Calculations on a two-dimensional crystal of MgCl2 with PET-OMat-S+D3(BJ) (machine-learned potential) (remark: without LO-TO splitting) yield a highest Γ-point phonon frequency of 387 1/cm.
When Si0.5Ge0.5 (diamond-type random alloy, Fd-3m) is measured, the highest zone-centre phonon is 490 cm⁻¹ (film, 300 K, Raman scattering). Calculations on SiGe in P3m1 (-2% uniaxial strain along [0001]) with Tersoff (force field) (remark: without LO-TO splitting) yield a highest Γ-point phonon frequency of 519 1/cm.
Calculations on 1T-TaSe2 with PBE+D3(BJ) (remark: without LO-TO splitting) yield a highest Γ-point phonon frequency of 269 1/cm.
With PBEsol, we obtain for tetragonal TiHfSr2O6 in I4/m (remark: without LO-TO splitting) a highest Γ-point phonon frequency of 817 1/cm.
Calculations on InNbC2 in P63mc with PBE (remark: without LO-TO splitting) yield a highest Γ-point phonon frequency of 817 1/cm.
With PBE, we obtain for cubic MnSi2 in Fm-3m (remark: without LO-TO splitting) a highest Γ-point phonon frequency of 324 1/cm.
Calculations on orthorhombic NiCo2Fe3 in Cmmm with EAM (force field) (remark: doubtful: it relaxed to a cell whose proportions differ from the given one's by over 8%; without LO-TO splitting) yield a highest Γ-point phonon frequency of 310 1/cm.
Calculations on cubic CdCa in Pm-3m (on the lattice of SrCd) with r²SCAN (remark: without LO-TO splitting) yield a highest Γ-point phonon frequency of 105 1/cm.
With PET-OMAD-S+D3(BJ) (machine-learned potential), we obtain for InGaSeTe in R3m (-3% biaxial strain in the (0001) plane) (remark: without LO-TO splitting) a highest Γ-point phonon frequency of 266 1/cm.
Calculations on orthorhombic CaSrAsI in Pmm2 with PET-OMAD-S (machine-learned potential) (remark: without LO-TO splitting) yield a highest Γ-point phonon frequency of 242 1/cm.
Calculations on hexagonal SiGe3 in P-6m2 (-1% uniaxial strain along [1-100]) with MACE-MPA-0 (machine-learned potential) (remark: without LO-TO splitting) yield a highest Γ-point phonon frequency of 394 1/cm.
Calculations on tetragonal YScN2 in P4/mmm with MACE-MPA-0 (machine-learned potential) (remark: without LO-TO splitting) yield a highest Γ-point phonon frequency of 518 1/cm.
Experiment gives unstrained ZnKF3 (Pm-3m) a highest zone-centre phonon of 408.1 cm⁻¹ (single crystal, infrared reflectivity at room temperature). With r²SCAN, we obtain for cubic perovskite ZnKF3 (-1.6% uniaxial strain along [001]) (remark: without LO-TO splitting) a highest Γ-point phonon frequency of 469 1/cm.
Calculations on AlNb2C MAX phase in P63/mmc with PBE (remark: without LO-TO splitting) yield a highest Γ-point phonon frequency of 632 1/cm.
Calculations on tetragonal ZrHf3O8 in P-42m (-3.6% biaxial strain in the (001) plane, other dimensions held) with PBEsol (remark: without LO-TO splitting) yield a highest Γ-point phonon frequency of 783 1/cm.
With PBE, we obtain for Cu2GaAlO4 in P-3m1 (+3% biaxial strain in the (0001) plane) (remark: without LO-TO splitting) a highest Γ-point phonon frequency of 732 1/cm.